## intermetallic SrYMg$_{4}$Ir$_{2}$ in Amm2
r2SCAN results
mean density of states in a window of roughly ±0.2 eV centred on E$_{F}$: 0.524 states/eV per atom

## Mn2NiIn3 in P4/mmm
WC results
mean density of states in a window of roughly ±0.2 eV centred on E$_{F}$: 0.654 states/eV per atom
spin polarisation in the vicinity of the Fermi level: -11.39 %
largest atomic spin magnetic moment: 3.005 Bohr magnetons

## Heusler UNi$_{2}$In, (001) biaxial strain, ε = +2.4%
HSE06 results
remark: doubtful: the cells may be in different spin or electronic states, so their differences needn't come from the stated change
mean density of states in a window of roughly ±0.2 eV centred on E$_{F}$: 0.929 states/eV per atom
mean Fermi speed: 2.857 10⁵ m/s
strain-induced change in total energy: -14.51 meV/atom
average in-plane stress (σ$_{xx}$ + σ$_{yy}$)/2 (tensile > 0): 1.889 GPa

## niobium molybdenum telluride NbMo$_{2}$Te$_{6}$ in C2/m
r²SCAN+rVV10 results
volume: 26.5 Å³/atom

## intermetallic Mn$_{2}$Ir$_{4}$InAl in P4/mmm
PET-OMat-S (machine-learned potential) results
volume: 14.7 Å³/atom

## Sb$_{4}$Al$_{3}$P$_{6}$As in R3m
PBEsol results
E$_{form}$: -0.02 eV per atom

## In$_{2}$TeSe in Fmmm
HSE06 results
computed energy band gap: 0.37 eV

## Cd$_{2}$Zn$_{4}$S$_{5}$Te in P3, (0001) biaxial strain, ε = -1.5%
evGW0@r²SCAN results
computed energy band gap: 2.97 eV

## NaCdF3 in R3c, -1% uniaxial strain along [11-20]
DD-PBE0 results
computed min. direct gap: 8.331 eV
median of the energy distribution of optical transitions: 18.13 eV

## Si$_{5}$C$_{3}$ in P-4m2, 1.5 GPa
r2SCAN results
remark: doubtful
mean density of states in a window of roughly ±0.2 eV centred on E$_{F}$: 0.221 states/eV per atom

## cubic boron arsenide in F-43m
r2SCAN results
m$_{e}$*: 0.29 m_e

## pyrochlore Ca$_{2}$Ru$_{2}$O$_{7}$
r2SCAN results
volume: 12.0 Å³/atom

## Ag$_{2}$PbGeO$_{4}$ in P-6m2
HSE06@PBE results
computed min. direct gap: 2.359 eV

## zirconium iridium palladium silicide Zr$_{2}$IrPd$_{3}$Si$_{4}$ in P-4m2
PET-OMat-S (machine-learned potential) results
arithmetic mean of the Voigt and Reuss shear moduli: 49.70 GPa
Hill Young's modulus E$_{H}$: 135.6 GPa
single-crystal elastic constant C11: 228.6 GPa
single-crystal elastic constant C12: 146.0 GPa
single-crystal elastic constant C13: 135.1 GPa
single-crystal elastic constant C33: 213.3 GPa

## GaAl$_{6}$P$_{4}$As$_{3}$ in R3m
PET-MAD-S 1.6 (machine-learned potential) results
E$_{form}$: -0.65 eV per atom

## PtIrGeSi in Pm, (010) biaxial strain, ε = +1.5%
rev-vdW-DF2 results
mean density of states in a window of roughly ±0.2 eV centred on E$_{F}$: 0.189 states/eV per atom
strain-induced change in total energy: 6.140 meV/atom
average in-plane stress (σ$_{xx}$ + σ$_{yy}$)/2 (tensile > 0): 4.067 GPa

## lithium bismuth antimonide Li$_{9}$BiSb$_{2}$ in Immm
PBEsol results
volume: 17.5 Å³/atom

## RuCo2Ir2ZnGa2 in P4mm
HSE06 results
mean density of states in a window of roughly ±0.2 eV centred on E$_{F}$: 0.370 states/eV per atom
spin polarisation in the vicinity of the Fermi level: -10.25 %
largest atomic spin magnetic moment: 1.800 Bohr magnetons

## monoclinic Ba$_{2}$BiTaO$_{6}$, uniaxial strain ε = +1.5% along [001]
PBEsol results
median of the energy distribution of optical transitions: 6.250 eV
strain-induced change in total energy: 1.717 meV/atom
uniaxial normal stress (compression negative): 2.495 GPa

## L12 VPd$_{3}$, uniaxial strain ε = +1.5% along [001]
PET-OMat-S (machine-learned potential) results
volume: 14.9 Å³/atom
lab value: unstrained VPd3 (I4/mmm): volume = 14.34 Å³/atom (diffraction)

## Ge$_{7}$S$_{5}$Se$_{2}$ in C2/m
MACE-MPA-0 (machine-learned potential) results
lowest zone-centre optic mode frequency (negative when imaginary): -83.38 cm⁻¹

## copper rhodium iodide Cu$_{2}$RhI$_{6}$ in R-3
rVV10 results
lowest zone-centre optic mode frequency (negative when imaginary): 36.07 cm⁻¹

## TaCo2Al5 in I4/mmm
r2SCAN results
volume: 13.5 Å³/atom

## Na2PbSiSe4 in I-42m
WC results
m$_{e}$*: 0.46 m_e